DFT results

With PBEsol, we obtain for TaNbAl6 (Cmmm) (-2.25% biaxial strain in the (010) plane, other dimensions held) a density of states within about 0.2 eV of the Fermi energy of 0.130 states/eV per atom, an energy difference ΔE with respect to the unstrained lattice of 18.96 meV per atom and a ⟨σ∥⟩ (tension positive) of -9.133 GPa.
Calculations on ordered Al0.75In0.25N (P-43m, no. 215) (at 1.5 GPa) with PBE (remark: without LO-TO splitting) yield a highest phonon wavenumber at q = 0 (without LO–TO splitting) of 670 cm-1.
With PBEsol, we obtain for CdMnO3 (I4/mcm) a largest local spin magnetic moment μ_spin of 2.536 μB.
Calculations on AgAu2 (Immm, no. 71) (-4.5% (001) biaxial strain) with LDA (remark: doubtful) yield an average Fermi velocity of 12.16 10⁵ m/s.
Calculations on HfVTi2O8 (Cmm2) (-1% biaxial strain in the (100) plane) with PBEsol yield a lattice parameter along the a axis of 6.556 Å, a lattice parameter b of 6.527 Å, a length of lattice vector c of 5.951 Å, a crystal density of 5.910 g/cm^3, an avg. NN distance rNN of 1.938 Å and a shortest bond length from Hf to its first coordination sphere of 2.052 Å.
With PBE, we obtain for Ga2NP (P3m1, no. 156) (+1.5% (0001) biaxial strain) a (0001) out-of-plane strain of -0.642 %.
Calculations on CaHgSb (P-62m, no. 189) with MACE-MPA-0 (machine-learned potential) yield a wavenumber of the lowest-lying optical phonon at the Brillouin zone centre (negative if imaginary) of -28.14 cm-1.
Calculations on Ba3HfZr2O9 (Cmmm, no. 65) with SevenNet-l3i5 (machine-learned potential) yield a bulk modulus B of 151 GPa.
Calculations on WMoS2Se2 (P-6m2) with r2SCAN (remark: doubtful: it includes the strain energy of another functional's geometry) yield an enthalpy of formation of -0.82 eV/atom.
In experiments on unstrained Ge (Fd-3m), the volume is 22.63 Å³/atom (diffraction). With PET-OMAD-S (machine-learned potential), we obtain for R8 Ge (R-3) (+1% biaxial strain in the (0001) plane) a volume of 20.6 Å³/atom.
Calculations on ordered AlP0.5As0.5 (R3m, no. 160) (+1.5% (0001) biaxial strain) with RPBE yield an energy difference ΔE with respect to the unstrained lattice of 4.956 meV per atom and a ⟨σ∥⟩ (tension positive) of 2.303 GPa.
Calculations on ZrNi4Zn (F-43m, no. 216) with r2SCAN yield a density of states within about 0.2 eV of the Fermi energy of 0.585 states/eV per atom.
With PBEsol, we obtain for KCuTiN2 (P-4m2) (remark: without LO-TO splitting) a highest phonon wavenumber at q = 0 (without LO–TO splitting) of 542 cm-1.
With vdW-DF2, we obtain for MnCoPtNi (Pmmm, no. 47) a density of states within about 0.2 eV of the Fermi energy of 1.072 states/eV per atom, an average Fermi velocity of 2.953 10⁵ m/s, a spin polarization near EF of -51.55 % and a largest local spin magnetic moment μ_spin of 3.628 μB.
In experiments on Au3Zn (Cmce), the volume is 16.26 Å³/atom (diffraction). Calculations on Au3Zn (Pm-3m, no. 221) with PBEsol yield a volume of 16.3 Å³/atom.
In experiments on TiSe2 (P-3m1) at ambient pressure, the volume is 21.60 Å³/atom (diffraction). Calculations on 1T-titanium diselenide (P-3m1, no. 164) (at 2 GPa) with PBE+D3(BJ) yield a volume of 19.7 Å³/atom.